Formula & Space group & System & Method & Remark & Result & experimental value \\
\hline
triclinic C$_{26}$H$_{8}$Br$_{2}$F$_{14}$N$_{2}$O$_{4}$ & P$\bar{1}$ & - & r2SCAN+rVV10 & - & calculated bandgap energy 1.93 eV & - \\
triclinic C$_{52}$H$_{46}$Se$_{4}$ & P$\bar{1}$ & - & r2SCAN+D3(BJ) & - & calculated bandgap energy 1.98 eV & - \\
rhombohedral LiCoSe$_{2}$ & R$\bar{3}$m & - & DFT-r2SCAN & - & calculated bandgap energy 0.65 eV & - \\
tetragonal LuCo$_{2}$Ga$_{2}$ & I4/mmm & - & PET-OMat-S (machine-learned potential) & - & elastic stiffness constant C$_{44}$ 39.57 GPa; Hill-averaged Poisson ratio 0.342; polycrystalline P-wave velocity 4.334 km s⁻¹; polycrystalline shear wave velocity 2.123 km s⁻¹; Debye characteristic temperature from elastic data 282.7 K & - \\
tetragonal FeNi$_{5}$ & P4/mmm & (001) in-plane biaxial strain of +3%, no out-of-plane cell relaxation & DFT-PBEsol & - & avg. NN distance r$_{NN}$ 2.491 angstrom; minimum first-shell coordination distance d$_{min}$ of Ni 2.475 angstrom; distance from Ni to its farthest first-shell neighbor 2.531 angstrom & - \\
BaSBr & C2/m & - & DFT-HSE06 & - & average volume per atom 35.3 Å³/atom & - \\
tetragonal Zr$_{2}$WAl & P4/mmm & - & PET-MAD-S 1.6 (machine-learned potential) & - & bulk modulus K 111 GPa & - \\
monoclinic La$_{2}$Si$_{2}$O$_{7}$ & P2$_{1}$ & - & DFT-r2SCAN & doubtful & hole effective mass (harmonic mean over directions) 2.805 m_e & - \\
monoclinic CuNbO$_{3}$ & C2/m & ε_[100] = +3%, uniaxial & AM05 & - & calculated bandgap energy 1.26 eV & unstrained CuNbO3 (C2/m): band gap = 2.0 eV \\
rhombohedral CdGd$_{3}$O & R$\bar{3}$m & - & DFT-PBEsol & doubtful: the average over energy may be far from the value at the Fermi level itself, and can even change the other way & electronic density of states near the Fermi level (within about 0.4 eV) 1.147 states/eV per atom & - \\
monoclinic Sn$_{3}$Sc$_{6}$Te$_{11}$Se & Cm & - & DFT-HSE06 & - & calculated E$_{g}$ (direct) 1.146 eV & - \\
orthorhombic Sn & Cmcm & +3% equibiaxial strain in (001) & DFT-r2SCAN & - & distance from Sn to its farthest first-shell neighbor 2.911 angstrom; strain perpendicular to the (001) plane -1.760 % & - \\
orthorhombic CrTiBr$_{5}$ & Immm & - & DFT-HSE06 & doubtful: it includes the strain energy of another functional's geometry & formation energy from the elements -1.17 eV per atom & - \\
tetragonal Ni$_{9}$Al$_{2}$Si & P4/mmm & - & DFT-PBEsol & - & electronic density of states near the Fermi level (within about 0.4 eV) 0.978 states/eV per atom & - \\
Ba3SiBr2 & Immm & - & DFT-HSE06 & - & calculated bandgap energy 0.35 eV & - \\
tetragonal Rb$_{2}$MgMnF$_{6}$ & P4/mmm & +0.5% equibiaxial strain in (001) & DFT-r2SCAN & not the ground state & average volume per atom 14.3 Å³/atom & - \\
orthorhombic SrMgF$_{4}$ & Cmcm & - & DFT-PBEsol & - & average volume per atom 13.6 Å³/atom & SrMgF4 (P21): volume = 13.20 Å³/atom (150 K, diffraction) \\
monoclinic Pd$_{3}$Si$_{4}$ & C2/m & +3% equibiaxial strain in (100) & DFT-PBEsol & - & average volume per atom 15.9 Å³/atom & - \\
monoclinic Mg$_{2}$SnO$_{3}$ & P2/m & - & DFT-r2SCAN & - & average volume per atom 12.2 Å³/atom & - \\
cubic In$_{2}$Ge & Fm$\bar{3}$m & - & DFT-PBEsol & - & average volume per atom 25.9 Å³/atom & - \\
orthorhombic Cs$_{3}$SbO$_{4}$ & Imm2 & - & DFT-r2SCAN & - & m$_{e}$* 0.44 m_e & - \\
orthorhombic KTaO$_{3}$ & Cmmm & - & DFT-r2SCAN & - & m$_{e}$* 0.49 m_e & KTaO3 (phase not stated): electron mass = 0.8 m_e (n-type, slightly oxygen-deficient, from transport, transport measurements) \\
C20H14S2 & P21/c & at 1 GPa & r2SCAN+D3(BJ) & - & m$_{e}$* 1.77 m_e & - \\
Ga2AlN2Sb & P3m1 & - & DFT-HSE06 & doubtful: it includes the strain energy of another functional's geometry & formation energy from the elements -0.45 eV per atom & - \\
orthorhombic LuGaO$_{3}$ & Imma & - & DFT-HSE06 & - & m$_{e}$* 0.37 m_e & - \\
orthorhombic LaZnGa$_{2}$ & Cmcm & - & DFT-PBEsol & - & electronic density of states near the Fermi level (within about 0.2 eV) 0.397 states/eV per atom & - \\
CeSi & Pnma & - & DFT-PBEsol & - & electronic density of states near the Fermi level (within about 0.2 eV) 3.180 states/eV per atom; spin polarization near the Fermi level 45.41 %; largest on-site spin moment 0.429 μB & - \\
Na2TlInCl4 & Imma & on the lattice of Na2TlInBr4 & DFT-HSE06 & - & calculated bandgap energy 3.67 eV & - \\
tetragonal Ca$_{2}$B$_{2}$SiO$_{7}$ & P$\bar{4}$2$_{1}$m & ε_[100] = -1%, uniaxial & DFT-HSE06 & - & calculated E$_{g}$ (direct) 7.875 eV & - \\
tetragonal KAuH$_{3}$ & I4/mmm & - & MS1 & doubtful & m$_{e}$* 0.29 m_e & - \\
Zr2CoAu3 & P4mm & - & DFT-PBEsol & - & formation energy from the elements -0.51 eV per atom & - \\
trigonal TaMoSi$_{3}$C$_{5}$ & P3m1 & - & PET-OMat-S (machine-learned potential) & - & formation energy from the elements 0.04 eV per atom & - \\